Simulation summary

Within DFT-LDA, Mo6PtAl in Pm-3 is found to have an atomic volume of 15 A^3/atom.

Within HSE06+D3(BJ), HfSSe in P3m1 (-3% biaxial strain parallel to (0001)) is found to have a theoretical bandgap of 0.9 eV.

Sc2HfAg in P4/mmm was studied in r2SCAN meta-GGA, where its intrinsic resistivity at 300 K equals 40 μΩ-cm.

Within r2SCAN meta-GGA, VP in P6̄m2 is found to have a phonon-induced electrical resistivity parallel to the basal plane at 300 K of 33.45 μΩ-cm, an e-ph resistivity at 300 K (I ∥ c) of 16.97 μΩ-cm, a dimensionless electron–phonon coupling λ_el-ph of 0.124 and a conduction-electron mean free path at 300 K of 13.39 nm.

Within PET-MAD-S 1.6 (machine-learned potential), Al4AsSb3 in Pmm2 is found to have a K_0 of 54 GPa.

CaGa₂Se₂Te₂ in C2 was studied in DFT (PBEsol), where its average distance from the Ca site to its 4 nearest neighbors equals 3.055 Å.

HfV3C2N2 in Pmmm was studied in PET-MAD-S 1.6 (machine-learned potential), where its polycrystalline shear modulus in the Voigt-Reuss-Hill approximation equals 139.4 GPa, its VRH Young's modulus equals 353.4 GPa, its Poisson's ratio (Hill) equals 0.267, its longitudinal wave speed c_L in a polycrystal equals 7.337 km/s, its aggregate shear-wave velocity V_S equals 4.135 km/s and its Debye temperature Θ_D from the average sound velocity equals 640.9 K.

Mo2SbP in Pmn21 was studied in DFT (PBEsol), where its atomic volume equals 17 A^3/atom.

YCu₂Si₂ in I4/mmm was studied in BEEF-vdW, where its atomic volume equals 16 A^3/atom.

SnZr₃CGe₃ in P3m1 was studied in DFT (PBEsol), where its atomic volume equals 20 A^3/atom.

Within DFT (PBEsol), SrFe2F6 in P-31m (remark: without LO-TO splitting) is found to have a top zone-centre optical mode of 449 1/cm.

TaP in I4₁md was studied in PET-MAD-S 1.6+D3(BJ) (machine-learned potential), where its lowest optical phonon frequency at Γ (imaginary shown as negative) equals 132.1 1/cm.

Within MACE-MPA-0 (machine-learned potential), WAlO4 in Cmmm (+2.4% biaxial strain in the (010) plane) (remark: doubtful: it relaxed to a cell whose proportions differ from the given one's by over 8%) is found to have an energy difference ΔE with respect to the unstrained lattice of 14.33 meV per atom and an average in-plane normal stress (+ tensile, − compressive) of 8.760 GPa.

Within HSE06 hybrid DFT, CuHg₂InSe₄ in I4̄ (+1% biaxial strain in (001), no Poisson relaxation) is found to have a theoretical bandgap of 0.2 eV.

Within PET-MAD-S 1.6 (machine-learned potential), In₂GaAl₂Sb₅ in I4̄m2 is found to have a lowest optical phonon frequency at Γ (imaginary shown as negative) of 38.82 1/cm, a mean κ_lat (T = 300 K) of 12.50 W/(m·K), a lattice thermal conductivity κ_⊥ (normal to c) at 300 K of 14.83 W/(m·K) and an isotopically pure lattice thermal conductivity κ_pure at 300 K, averaged over x, y and z of 12.61 W/(m·K).

Within EAM (force field), WPt₄Al₃ in P4/mmm (remark: doubtful: it relaxed to a cell whose proportions differ from the given one's by over 8%) is found to have an atomic volume of 15 A^3/atom.

KIO3 in Pmn21 was studied in r2SCAN meta-GGA, where its lowest optical phonon frequency at Γ (imaginary shown as negative) equals -72.24 1/cm.

Si in P21/m (at 8 GPa) was studied in r²SCAN0, where its theoretical minimum vertical band gap equals 1.504 eV. Measurements on Si (Fd-3m) at ambient pressure find a smallest direct gap of 3.4 eV (298 K, at Γ).

Within DFT (PBEsol), MgSnNi₂ in Fm3̄m is found to have a dimensionless electron–phonon coupling λ_el-ph of 0.315 and a conduction-electron mean free path at 300 K of 13.42 nm.

CsH₂I in Pmmn was studied in SCAN+rVV10 (remark: doubtful), where its direction-averaged hole mass m_h (harmonic mean) equals 1.654 m0.

Cs₃RbNa₄Se₂Te₂ in I4mm was studied in DFT (PBEsol), where its theoretical bandgap equals 2.0 eV.

In₅P₂AsSb₂ in I4̄m2 was studied in GAM, where its E_form equals 0.0 eV atom⁻¹.

AlInGa₄P₂Sb₄ in Cm was studied in PET-OMat-S (machine-learned potential), where its polycrystalline shear modulus in the Voigt-Reuss-Hill approximation equals 27.22 GPa, its VRH Young's modulus equals 68.80 GPa, its highest Γ-point phonon frequency of the simulation cell equals 325.9 1/cm, its energy relative to the composition-weighted average of InGa₂PSb₂ and AlGa₂PSb₂ in their P3m1 forms equals 0.757 meV per atom, its Poisson's ratio (Hill) equals 0.264 and its theoretical Vickers hardness (H_v, empirical model) equals 4.111 GPa.

Within PET-MAD-S 1.6+D3(BJ) (machine-learned potential), CaCl₂ in R3̄m is found to have an atomic volume of 27 A^3/atom. In experiments on CaCl2 (Pnnm), the volume is 28.09 Å³/atom (diffraction).